Calculated properties

monoclinic C1 Si10 Sn1 (Pm), neutral C vacancy, 48 atoms per supercell, pure elements as reference | GGA-PBEsol | ΔEf -1.3 eV
HfTi4N4 (I4/m), neutral Ti interstitial, 36-atom cell, from the pure elements | GGA-PBEsol | ΔEf 6.6 eV
CuAu-type NbIr, Li-on-Ir substitution, 1 in every 16 substituted | r²SCAN | density of states N(E) averaged over approximately EF ± 0.4 eV 0.733 states/eV per atom
Sc2Ti2CBi2 (I4/mmm), (001) surface, 22.3 Å film | PBEsol+DMFT | largest long-lived d-shell local moment in the paramagnetic state 0.267 μB | largest instantaneous d-electron local moment 1.637 μB | quasiparticle mass renormalisation 1.152
monoclinic ordered Zr0.5Ti1.5VC3 (C2/m) | r²SCAN | ΔEf -0.8 eV atom⁻¹
LaScPd2 (P4/mmm), neutral La vacancy, 32-atom cell | HSE | density of states N(E) averaged over approximately EF ± 0.4 eV 0.585 states/eV per atom
La2NiCuGe2 (P-6m2) | MS1 | density of states N(E) averaged over approximately EF ± 0.2 eV 0.516 states/eV per atom
CaAgF3 (R3c) | HSE | length of lattice vector a 6.004 Å | lattice parameter c 15.36 Å | theoretical density 4.258 g/cc | mean distance to the closest neighbouring atom 2.276 Å | smallest interatomic separation 2.253 Å
W8NiIr11Co12 (Cmm2) | r²SCAN | density of states N(E) averaged over approximately EF ± 0.4 eV 0.544 states/eV per atom | spin polarisation in the vicinity of the Fermi level 8.28 % | largest atomic spin magnetic moment 1.481 μB
layered LiNbO2, Br-on-O substitution, 1 in every 16 substituted | HSE (remark: doubtful: it includes the strain energy of another functional's geometry) | substitution energy E_sub 5.9 eV
LaLuO3 (P3m1), (11-20) surface, 3.7 Å film | SCAN | computed band-gap energy 3.3 eV; vs measured: LaLuO3 (Pnma): optical gap 5.6 eV (at an unstated temperature, on a single crystal)
orthorhombic C1 N2 Ti3 (Cmcm) | r²SCAN | density of states N(E) averaged over approximately EF ± 0.4 eV 0.346 states/eV per atom